With PBEsol, we obtain for Tl₂MnCoBr₆ [P3̄m1] (+1.5% biaxial strain in the (0001) plane) a near-Fermi-level density of states (DOS, window half-width ≈ 0.2 eV) of 0.735 states/eV per atom, a spin polarisation of the electronic states near the Fermi level of -69.18 % and a maximum site-projected spin moment of 4.325 μB. With PBEsol, we obtain for Co₂NiGe₆ [P3̄m1] a near-Fermi-level density of states (DOS, window half-width ≈ 0.2 eV) of 0.315 states/eV per atom. Calculations on L12 LuAl3 [Pm-3m] with r²SCAN yield a near-Fermi-level density of states (DOS, window half-width ≈ 0.2 eV) of 0.296 states/eV per atom, a Hill-averaged shear modulus GH of 74.82 GPa, a polycrystalline Young's modulus (Hill) of 174.9 GPa, an elastic modulus C11 of 184.1 GPa, an elastic modulus C12 of 40.12 GPa and an elastic modulus C44 of 76.75 GPa. With rev-vdW-DF2, we obtain for ordered GeS₀.₅Se₀.₅ [Pmn2₁] (-0.8% biaxial strain in the (010) plane) a calculated energy band gap of 0.59 eV. Measurements on unstrained GeS0.5Se0.5 (alloy, Pnma) find a band gap of 1.38 eV (polarised absorption and photoreflectance). With GW (G0W0 from PBE), we obtain for rutile magnesium fluoride a calculated energy band gap of 11.13 eV. As measured, it has a band gap of 12.4 eV (reflectance). Calculations on TaNbN2 [Cm] (+2.4% uniaxial strain along [001], other dimensions held) with PBEsol yield a near-Fermi-level density of states (DOS, window half-width ≈ 0.4 eV) of 0.137 states/eV per atom, a strain energy of 10.61 meV per atom and a σ_uniaxial (tensile > 0) of 12.26 GPa. Calculations on AsNbO₄ [P1̄] with PBEsol yield a lowest ω_opt(Γ) (< 0 if imaginary) of 68.52 cm⁻¹, an average electronic part of the relative permittivity of 5.500 and an isotropically averaged refractive index n(λ → ∞) of 2.345. With PBE, we obtain for ordered Hf₀.₅Ti₀.₅Se₂ [P4̄m2] (at 4 GPa) (remark: doubtful) a near-Fermi-level density of states (DOS, window half-width ≈ 0.2 eV) of 0.105 states/eV per atom. Calculations on Ga2Al2P3Sb [Pm] with HSE06 yield a calculated energy band gap of 1.20 eV. Calculations on In₃Al₂NP₄ [R3m] with PET-OMAD-S (machine-learned potential) yield a V/N of 21.2 Å³ per atom. With PBEsol, we obtain for ZnPbAl [P4mm] a lowest ω_opt(Γ) (< 0 if imaginary) of 27.12 cm⁻¹. Calculations on Sn2GeSi2 [Imm2] (-1.2% uniaxial strain along [100]) with r²SCAN yield a V/N of 25.9 Å³ per atom. Calculations on rhodium silicide [P2₁/c] (-2.25% biaxial strain in the (001) plane) with PBEsol yield a calculated energy band gap of 0.00 eV. Calculations on SnReS4 [P3m1] with vdW-DF2 yield a near-Fermi-level density of states (DOS, window half-width ≈ 0.2 eV) of 0.432 states/eV per atom, a spin polarisation of the electronic states near the Fermi level of 69.06 % and a maximum site-projected spin moment of 0.743 μB. Calculations on theta-alumina (+1.5% uniaxial strain along [010]) with PET-OMAD-S+D3(BJ) (machine-learned potential) yield a V/N of 9.4 Å³ per atom. Experiment gives unstrained Al2O3 (C2/m) a volume of 9.37 Å³/atom (diffraction). With PBE+U, we obtain for MgNiB₃O₇ [Cmme] a maximum site-projected spin moment of 1.370 μB. With r²SCAN, we obtain for CuNi₄GaSe₈ [F4̄3m] (-0.75% biaxial strain in the (110) plane) a near-Fermi-level density of states (DOS, window half-width ≈ 0.4 eV) of 0.571 states/eV per atom. Calculations on Fe2Se3O9 [P63/m] with PBEsol (remark: not the ground state) yield an electron effective mass of 1.71 m_0. Calculations on ordered AlAs₀.₅Sb₀.₅ [R3m] (+0.75% biaxial strain in the (0001) plane) with PBE+D3(BJ) yield a calculated energy band gap of 0.47 eV. Calculations on a sheet of InSbSeTe2 with PBE (remark: doubtful) yield a conduction band minimum below the vacuum level of 4.33 eV. With PBE+D3(BJ), we obtain for LiH₂N [P4̄2₁m] (remark: without LO-TO splitting) a maximum zone-center phonon frequency (no LO-TO splitting) of 3314 cm⁻¹. Experimentally, LiH2N (tetragonal lithium amide, I-4) has a highest zone-centre phonon of 3324 cm⁻¹ (powder, Raman microscopy). With PET-OMat-S+D3(BJ) (machine-learned potential), we obtain for zinc tin nitride [R3m] a formation energy of -0.01 eV per atom. Calculations on BAlAsSb [R3m] with LDA yield a lowest ω_opt(Γ) (< 0 if imaginary) of 64.85 cm⁻¹. Calculations on Ta₂IrCo₅ [Amm2] with MACE-MPA-0 (machine-learned potential) yield a formation energy of -0.30 eV per atom. With PBE0@PBE, we obtain for LaYAl₂O₆ [R32] a calculated energy band gap of 7.38 eV. Calculations on Lu3Fe2Si3 [Cmcm] with PBE yield a magnetic moment of 0.00 μ_B/atom. With PBEsol, we obtain for Ga2Al2PSb3 [Pm] (remark: without LO-TO splitting) a maximum zone-center phonon frequency (no LO-TO splitting) of 400 cm⁻¹. With PBE+D3, we obtain for In4B4As3P5 [Pmm2] a calculated energy band gap of 0.00 eV. Calculations on PdNiSi₂ [Pmn2₁] with PET-OMat-S (machine-learned potential) yield a V/N of 13.6 Å³ per atom. Calculations on ordered GaTe₀.₂₅Se₀.₇₅ [P3m1] (+2.4% uniaxial strain along [11-20]) with SevenNet-l3i5+D3(BJ) (machine-learned potential) yield a strain energy of 2.228 meV per atom and a σ_uniaxial (tensile > 0) of 1.123 GPa. With PBE, we obtain for CuInAl4S8 [R3m] (-0.5% biaxial strain in the (11-20) plane) a V/N of 18.8 Å³ per atom. With PBEsol, we obtain for Hf₃CN₂ [C2/m] a near-Fermi-level density of states (DOS, window half-width ≈ 0.4 eV) of 0.251 states/eV per atom.